Calculated properties

Calculations on Ga5PAs2Sb2 (Imm2, #44) with GGA-PBEsol yield an enthalpy of formation of -0.21 eV atom⁻¹.
With GGA-PBEsol, we obtain for InGaAl3As5 (Imm2, #44) an enthalpy of formation of -0.35 eV atom⁻¹.
With PET-OMat-S (machine-learned potential), we obtain for YV2Ga2 (I4/mmm, #139) (remark: without LO-TO splitting) a top zone-centre optical mode of 258 cm^-1.
With HSE, we obtain for LaOF (P4/nmm, #129) (same cell size and shape as PrOF) a calculated minimum direct band gap of 3.769 eV.
With HSE, we obtain for TaNi (P4/nmm, #129) a V/N of 14.2 Å^3/atom.
Calculations on Zr3Hf2AlC2 (P3m1, #156) with GGA-PBEsol yield an enthalpy of formation of -0.61 eV atom⁻¹.
With PBE0, we obtain for zincblende MgS a calculated band gap of 5.24 eV.
Calculations on MnSe2 (P63/mmc, #194) (same cell size and shape as VSe2) with r2SCAN+rVV10 yield a density of electronic states g(E) within roughly 0.2 eV on either side of the Fermi level of 0.313 states/eV per atom, a near-EF spin polarization of 97.81 % and a max. atomic spin moment ms of 3.420 Bohr magnetons. Experiment gives unstrained MnSe2 (pyrite, Pa-3) an ordered moment of 5 μB (for Mn).
With mBJ, we obtain for LuTeF (R-3m, #166) a calculated band gap of 1.29 eV.
With LDA, we obtain for MnCo2Sn (Fm-3m) (+1.5% biaxial strain in the (001) plane) a density of electronic states g(E) within roughly 0.2 eV on either side of the Fermi level of 0.362 states/eV per atom, a mean Fermi velocity ⟨vF⟩ of 4.833 10⁵ m/s, a near-EF spin polarization of 62.64 %, a max. atomic spin moment ms of 3.005 Bohr magnetons, an energy relative to the unstrained structure of 3.881 meV per atom and an average in-plane stress (tensile positive) of 3.555 GPa. When unstrained MnCo2Sn (L2_1, Fm-3m) is measured, the ordered moment is 4 μB (for Mn).
With HISS, we obtain for Zn2ZrO4 (Imma, #74) a lowest zone-centre optic mode frequency (negative when imaginary) of 49.10 cm^-1.
Calculations on Ti3Mo3IrCu (R3, #146) with HSE12 yield a density of electronic states g(E) within roughly 0.2 eV on either side of the Fermi level of 0.485 states/eV per atom.
With SG4, we obtain for NiRu2 (P-3m1, #164) a lowest zone-centre optic mode frequency (negative when imaginary) of 110.2 cm^-1.
With PET-OMat-S (machine-learned potential), we obtain for Ti3MoSi2 (P-3m1, #164) an enthalpy of formation of -0.56 eV atom⁻¹.
With r²SCAN, we obtain for PdCu4Sb (F-43m, #216) (12 GPa) (remark: without LO-TO splitting) a top zone-centre optical mode of 378 cm^-1.
With HSE, we obtain for MgCrO4 (P21/c, #14) a crystallographic density Dx of 1.632 g cm⁻³, an average nearest-neighbor distance of 1.672 Å, an a-axis lattice constant of 5.822 Å, a lattice constant b of 9.916 Å, a cell length c of 11.47 Å and a β (conventional cell) of 120.4 deg.
Calculations on NiAs-type MgTe (P63/mmc, #194) with mTASK yield a calculated band gap of 2.90 eV. Experiment gives MgTe (phase not stated) a band gap of 3.49 eV.
With GGA-PBEsol, we obtain for Pt3AuZn2 (P4/mmm, #123) a density of electronic states g(E) within roughly 0.4 eV on either side of the Fermi level of 0.331 states/eV per atom.
With evGW0@r2SCAN, we obtain for wurtzite ZnTe (P63mc) (+2.4% biaxial strain in the (0001) plane, other dimensions held) a calculated minimum direct band gap of 2.328 eV. Measurements on ZnTe (P63mc) find a band gap of 2.3 eV (nanostructure, micro-photoluminescence of single nanowires at room temperature).
Calculations on Mg2FeH6 (Fm-3m, #225) with r²SCAN yield a V/N of 7.1 Å^3/atom. In experiments on Mg2FeH6 (Fm-3m), the volume is 7.38 Å³/atom (diffraction).
Calculations on Sc2Se (P4/nmm, #129) with RPA@r2SCAN (remark: doubtful: it includes the strain energy of another functional's geometry) yield an enthalpy of formation of -1.16 eV atom⁻¹.
With r2SCAN+rVV10, we obtain for TaCo5 (Cmmm, #65) (same cell size and shape as TaRh5) a density of electronic states g(E) within roughly 0.2 eV on either side of the Fermi level of 0.895 states/eV per atom, a near-EF spin polarization of -18.29 % and a max. atomic spin moment ms of 1.880 Bohr magnetons.
With r²SCAN, we obtain for MnIrCoGe (F-43m, #216) (remark: without LO-TO splitting) a top zone-centre optical mode of 257 cm^-1.
Calculations on TiRh2Li (P4/mmm, #123) (same cell size and shape as TiRh2Zn) with GGA-PBEsol yield a density of electronic states g(E) within roughly 0.2 eV on either side of the Fermi level of 0.437 states/eV per atom, a mean Fermi velocity ⟨vF⟩ of 5.428 10⁵ m/s, an isotropically averaged Drude plasma energy of 5.349 eV, an intraband plasma energy for polarisation parallel to the basal plane of 5.303 eV, a ħω_p,c of 5.438 eV and a ρ × λ (directional average) of 10.65 10⁻¹⁶ Ω m².